Simulation summary

Y3AlN4 [No. 156], on the lattice of In3AlN4; r²SCAN+rVV10; computed minimum direct band gap 3.117 eV
Hf3ZrO8 [Pmm2]; PET-OMat-S+D3(BJ) (machine-learned potential); average volume per atom 11.1 Å³/atom
Mn2RuCoGe2 [No. 187]; PBEsol; E_f -0.15 eV atom⁻¹
GeBiSbTe4, 2D sheet, +2% biaxial strain in its plane; HSE06; computed bandgap 0.42 eV
RuFe5Pt2 [Cmmm], +0.75% shear strain between [100] and [010]; PBE; mean nearest-neighbour distance 2.628 Å; shortest Pt–neighbor distance in the first coordination shell 2.630 Å; longest center-to-vertex distance in the Pt coordination polyhedron 2.697 Å
CuAu3 [No. 221]; LDA (remark: doubtful); N(E) within ~0.2 eV of E_F 0.232 states/eV per atom; avg. Fermi velocity v_F 9.016 10⁵ m/s
BaAl2TiO6 [No. 123], on the lattice of SrAl2TiO6; SCAN; CBM effective mass 0.98 m_0
LaYCu2Sb4 [P4mm], -1.2% uniaxial strain along [100]; MACE-MPA-0 (machine-learned potential); strain energy E_s 0.930 meV atom⁻¹; stress along the uniaxial loading direction (positive for tension) -1.030 GPa
ordered Hg0.5Zn0.5Se0.5Te0.5 [No. 25]; Stillinger-Weber (force field); average volume per atom 28.0 Å³/atom
Sr2MoCrO6 [No. 123]; PBE (remark: not the ground state; doubtful); magnetization M 0.20 μB per atom
VTaC2 [No. 174], at 10 GPa; PBEsol; average volume per atom 10.1 Å³/atom
AuAgGa6 [R-3m]; PET-OMat-S (machine-learned potential); average volume per atom 19.7 Å³/atom
CuZnAs [No. 216], -1% biaxial strain in the (001) plane; PBEsol; average volume per atom 16.3 Å³/atom
ordered Hf0.5Zr0.5O2 [No. 7]; PBEsol; lowest ω_opt(Γ) (< 0 if imaginary) 127.7 1/cm; average ε_∞ 5.301; isotropically averaged refractive index n(λ → ∞) 2.302
2H-gallium arsenide, +3.6% uniaxial strain along [11-20]; Tersoff (force field); strain energy E_s 8.272 meV atom⁻¹; stress along the uniaxial loading direction (positive for tension) 3.150 GPa
NbSi4C3Ge2 [No. 156]; PBEsol; average volume per atom 13.7 Å³/atom
ZrMoSe8 [No. 89]; PBE; N(E) within ~0.2 eV of E_F 0.305 states/eV per atom
TiSn3S4Se4 [Cm], +1.5% uniaxial strain along [100]; r2SCAN; average volume per atom 24.9 Å³/atom
ilmenite-type zinc metasilicate; PBEsol; calculated density 5.200 g/cm3; mean nearest-neighbour distance 1.819 Å; a-axis lattice constant 4.765 Å; lattice parameter c 13.78 Å; d_min(Zn–any atom) 1.976 Å [measured: density = 5.253 g/cm³ (ilmenite, X-ray density, powder X-ray diffraction), a = 4.746, c = 13.757 Å (ilmenite)]
ordered CdSe0.8Te0.2 [No. 119]; r²SCAN+rVV10; CBM effective mass 0.09 m_0
InB4Sb5 [R3m]; PET-OMAD-S (machine-learned potential); lowest ω_opt(Γ) (< 0 if imaginary) 30.15 1/cm
cubic perovskite SZO; PBEsol; K_0 165 GPa [measured: SrZrO3 (Pnma): bulk modulus = 157 GPa (powder, quoted from McKnight et al. and Knight and Bull)]
HfTiSe4 [P-3m1], +1% uniaxial strain along [11-20]; LDA; N(E) within ~0.2 eV of E_F 0.206 states/eV per atom
fluorite MgF2 [Fm-3m]; GW (G0W0 from PBE); computed minimum direct band gap 10.61 eV [measured: MgF2 (P42/mnm): band gap = 12.4 eV (reflectance)]
Ge2SiN4 [No. 122], -2% biaxial strain in the (001) plane; PBE; strain energy E_s 7.749 meV atom⁻¹; average in-plane stress (σ_xx + σ_yy)/2 (tensile > 0) -5.395 GPa
Mg2ZnO3 [No. 156], -1.6% biaxial strain in the (0001) plane; r2SCAN; ε_zz (z normal to the (0001) plane) 1.816 %
ordered AlP0.75As0.25 [No. 160], +0.5% uniaxial strain along [11-20]; WC; harmonic average of the effective mass of holes over crystal directions 0.393 m_0
PbCaTi2O6 [No. 121]; MACE-MPA-0 (machine-learned potential) (remark: without LO-TO splitting); maximum zone-center phonon frequency (no LO-TO splitting) 777 1/cm
Ge8SSe3Te4 [Pm], +2.4% uniaxial strain along [010]; rev-vdW-DF2; average volume per atom 25.9 Å³/atom
CdGe2I6 [No. 164], +0.75% shear strain between [11-20] and [1-100]; LDA; harmonic average of the effective mass of holes over crystal directions 0.985 m_0; strain energy E_s 0.095 meV atom⁻¹; shear stress 0.122 GPa
Ru2Si [No. 62], -1% biaxial strain in the (100) plane; r2SCAN; N(E) within ~0.4 eV of E_F 0.734 states/eV per atom; strain energy E_s 3.941 meV atom⁻¹; average in-plane stress (σ_xx + σ_yy)/2 (tensile > 0) -4.861 GPa
ordered Ba0.5Sr0.5TiO3 [No. 123], P4/mmm order with 67% unlike pairs; HSEsol (remark: doubtful: it includes the strain energy of another functional's geometry); relative energy vs. the P4/mmm ordering with 33% heteroatomic pairs 3.982 meV atom⁻¹